Computed values

| formula | space group | case | method | remark | result | measured |
|---|---|---|---|---|---|---|
| cubic SiO2 | P213 | - | PBE0 | - | theoretical smallest direct gap 8.229 eV | SiO2 (P42/mnm): optical gap = 8.75 eV (single crystal, 290 K, optical absorption threshold) |
| B2 LiHg | - | - | PBE | - | density 9.296 g/cm³; mean distance to the nearest neighbour 2.888 Å; lattice constant a 3.334 Å; mean distance from the Li site to its 8 nearest neighbours 2.888 Å | a = 3.287 Å (CsCl type) |
| FeTe | - | 2D form | HSE06 | doubtful: this k-mesh is coarse for a metal | work function 4.97 eV | - |
| Sn2PtS4Se2 | - | 2D form, under an in-plane biaxial strain of -0.8% | PBEsol | - | theoretical band gap 1.29 eV | - |
| orthorhombic KIn2CrF10 | Pmma | - | PBE+U | - | volume 14.6 Å³/atom | - |
| B2NP | P-6m2 | - | vdW-DF-C09 | - | volume 11.8 Å³/atom | - |
| orthorhombic Zr3Nb2WN6 | Cmmm | - | PBEsol | - | density of states within about 0.4 eV of the Fermi level 0.452 states/eV per atom | - |
| cubic AlIn3P4 | P-43m | - | PBEsol | - | volume 24.0 Å³/atom | - |
| HfSiW2O10 | Pmm2 | - | PBE | - | theoretical band gap 0.00 eV | - |
| trigonal AuScSe2 | P3m1 | - | PBE | doubtful: it relaxed to a cell whose proportions differ from the given one's by over 8% | volume 28.0 Å³/atom | - |
| monoclinic Ga2Al3P3As2 | Cm | - | PBE | - | theoretical band gap 1.46 eV | - |
| monoclinic Hf3TiNb2N6 | C2/m | +3% axial strain in the [001] direction | r2SCAN | - | lattice constant a 13.70 Å; lattice constant b 3.110 Å; lattice constant c 6.475 Å; density 10.61 g/cm³; mean distance to the nearest neighbour 2.186 Å; shortest distance from Hf to its first shell of neighbours 2.163 Å | - |
| cubic Mn2Ru2O7 | Fd-3m | - | PBE+U | - | volume 11.3 Å³/atom | - |
| cubic Co | Fd-3m | - | PBEsol | without LO-TO splitting | top optical phonon 469 cm-1 | - |
| Li2TaSbO6 | R3 | at 3 GPa | vdW-DF-cx | - | volume 10.5 Å³/atom | - |
| Au3CdSn | P3m1 | +2.4% shear strain between [11-20] and [0001] | LDA | - | theoretical band gap 0.00 eV | - |
| monoclinic NbVWS8 | Cm | under an applied pressure of 3 GPa | rev-vdW-DF2 | - | theoretical band gap 0.00 eV | - |
| VNbSe4 | - | sheet, on the lattice of VNbS4 | LDA | - | work function 5.58 eV | - |
| CrSi2 | P6422 | - | PBEsol | - | shear modulus (Hill average) 167.4 GPa; Young's modulus (Hill average) 397.3 GPa; energy relative to the P6222 structure 0.00 meV/atom; Poisson's ratio (Hill average) 0.186; longitudinal speed of sound in a polycrystal 9.168 km/s | shear modulus = 147 GPa, Young's modulus = 347 GPa, Poisson's ratio = 0.18 |
| hexagonal Sn3P4 | P63/m | - | r2SCAN | - | volume 29.5 Å³/atom | - |
| rhombohedral BaSnNCl | R3m | - | PBE+D3 | - | theoretical smallest direct gap 1.650 eV | - |
| GeSe | - | 2D form, -0.8% in-plane uniaxial strain perpendicular to the shortest lattice vector | LAK | - | theoretical smallest direct gap 2.817 eV | - |
| Ga4TeSeS2 | P3m1 | - | GW (G0W0 from PBEsol) | - | theoretical smallest direct gap 1.173 eV | - |
| B2 NiAl | - | under an applied pressure of 4 GPa | SCAN | - | volume 11.3 Å³/atom | NiAl (Pm-3m) at ambient pressure: volume = 11.96 Å³/atom (diffraction) |